DFT results

Within HSE, Al1 Ge1 Nb2 Si1 [#44] is found to have a lowest zone-centre optic mode frequency (negative when imaginary) of 94.21 cm⁻¹.
B3 C1 Mo6 [#38] (-1.5% biaxial strain in the (001) plane) was studied in r²SCAN, where its length of lattice vector a equals 3.085 Å, its b-axis length equals 8.302 Å, its unit-cell parameter c equals 8.699 Å, its crystallographic density Dx equals 9.243 g/cc, its average nearest-neighbor distance equals 2.234 Å and its min. C–1NN distance equals 2.246 Å.
Within HSE, silver tantalate [#12] (-1.6% biaxial strain in the (010) plane) is found to have a calculated energy gap of 3.35 eV.
When unstrained Ba3V2O8 (hexagonal, R-3m) is measured, the density is 5.14 g/cm³ (298 K). When unstrained Ba3V2O8 (R-3m) is measured, a = 5.791, c = 21.321 Å (diffraction). gurimite (barium orthovanadate) (-1.5% biaxial strain in the (0001) plane) was studied in r²SCAN, where its length of lattice vector a equals 5.703 Å, its unit-cell parameter c equals 21.57 Å, its crystallographic density Dx equals 5.263 g/cc, its average nearest-neighbor distance equals 1.931 Å, its min. O–1NN distance equals 1.701 Å and its longest center-to-vertex distance in the O coordination polyhedron equals 1.711 Å.
Within GGA-PBEsol, Pb2CaAsBr2Cl [P4/mmm] (remark: without LO-TO splitting) is found to have an ω_max(Γ) of 159 cm⁻¹.
Cl1 F6 K1 [#148] was studied in WC, where its hole effective mass (harmonic mean over directions) equals 4.274 mₑ.
Within TM, Mg2RhAu4 [I4/mmm] is found to have a formation energy of -0.28 eV/atom.
Ir2 Rh1 Ta1 [#123] was studied in r²SCAN (remark: without LO-TO splitting), where its ω_max(Γ) equals 215 cm⁻¹.
Hf2 Rh3 Y1 [#123] was studied in r²SCAN, where its atomic volume equals 18.3 Å^3/atom.
RuGe2 [C2/m] (+0.5% uniaxial strain along [100]) was studied in r2SCAN+rVV10, where its atomic volume equals 15.5 Å^3/atom.
Al1 Nb2 [#194] was studied in GGA-PBEsol, where its atomic volume equals 16.8 Å^3/atom.
Within DFT-LDA, potassium hexafluorotantalate [#225] is found to have a calculated energy gap of 6.63 eV.
Within SevenNet-0 (machine-learned potential), Co5 Ti4 W1 [#123] is found to have a lowest zone-centre optic mode frequency (negative when imaginary) of 41.24 cm⁻¹.
Al2 As1 In1 P2 [#156] was studied in GGA-PBEsol (remark: without LO-TO splitting), where its ω_max(Γ) equals 429 cm⁻¹.
Na2LiPO4 [I-42m] was studied in vdW-DF3-opt1, where its calculated energy gap equals 3.99 eV.
Al2 In1 N3 [#164] (+0.8% uniaxial strain along [11-20]) was studied in WC, where its calculated energy gap equals 2.43 eV.
Within r2SCAN+rVV10, Au2 Ca1 Si2 [#139] is found to have an average DOS within approximately ±0.2 eV of the Fermi level of 0.256 states/eV per atom.
Ag1 Sn2 Te3 [#71] (+2% uniaxial strain along [010]) was studied in r²SCAN, where its length of lattice vector a equals 4.347 Å, its b-axis length equals 6.280 Å, its unit-cell parameter c equals 12.99 Å, its crystallographic density Dx equals 6.820 g/cc, its average nearest-neighbor distance equals 3.052 Å and its min. Ag–1NN distance equals 3.007 Å.
Al4CuIr [I422] was studied in DFT-LDA, where its average DOS within approximately ±0.4 eV of the Fermi level equals 0.392 states/eV per atom.
Sc2InC [R3m] was studied in RPA@r2SCAN, where its formation energy equals -0.62 eV/atom.
Within r²SCAN, Hf1 In1 Pd6 [#123] is found to have a length of lattice vector a of 3.993 Å, a unit-cell parameter c of 7.976 Å, a crystallographic density Dx of 12.17 g/cc and an average nearest-neighbor distance of 2.802 Å.
Within MS-B86bl, C2 Cs1 Cu1 [#131] (+1.5% uniaxial strain along [110]) is found to have an energy relative to the unstrained structure of 0.144 meV atom⁻¹ and a uniaxial stress (tension positive) of 0.101 GPa.
Within AM05, Br5 Cl1 Cs2 Rh1 [#107] is found to have a magnetization M of 0.12 μB/atom.
In2 Y1 Zr1 [#225] was studied in rev-vdW-DF2, where its average DOS within approximately ±0.2 eV of the Fermi level equals 1.251 states/eV per atom and its mean Fermi velocity ⟨vF⟩ equals 2.789 10⁵ m/s.
Within r²SCAN, L21 Cu2ZnAl is found to have an average DOS within approximately ±0.2 eV of the Fermi level of 0.168 states/eV per atom, a mean Fermi velocity ⟨vF⟩ of 14.46 10⁵ m/s, a ħω_p (directional average) of 8.527 eV and a ⟨ρλ⟩ (orientational average) of 9.650 10⁻¹⁶ Ω m².
Within MACE-MPA-0 (machine-learned potential), O4 Sb1 Y1 [#14] is found to have a G_VRH of 73.22 GPa, a VRH-averaged elastic modulus E of 188.7 GPa, a Poisson's ratio from the Hill-averaged bulk and shear moduli of 0.289, an aggregate compressional wave velocity VP of 6.612 km s⁻¹, a shear sound speed (polycrystalline) of 3.604 km s⁻¹ and a Debye characteristic temperature from elastic data of 502.8 K.
Within GAM, C1 Si3 Sn4 [#156] is found to have an average DOS within approximately ±0.2 eV of the Fermi level of 0.080 states/eV per atom.
Within PET-OMat-S (machine-learned potential), ordered Mg0.5Zn0.5O [#164] is found to have an atomic volume of 9.9 Å^3/atom.
Hf1 S4 Sn1 [#160] was studied in optB88-vdW, where its atomic volume equals 22.4 Å^3/atom.
Within GGA-PBEsol, Al1 Ge1 [#8] is found to have an atomic volume of 20.7 Å^3/atom.
KCaCoH6 [F-43m] was studied in GW (G0W0@HSE06), where its calculated smallest direct gap equals 4.503 eV.
Within r²SCAN, Ga4 Sc3 Si2 [#189] is found to have a crystallographic density Dx of 5.013 g/cc, an average nearest-neighbor distance of 2.571 Å, a length of lattice vector a of 6.823 Å, a unit-cell parameter c of 3.861 Å and an average first-shell bond length around the Ga site of 2.871 Å.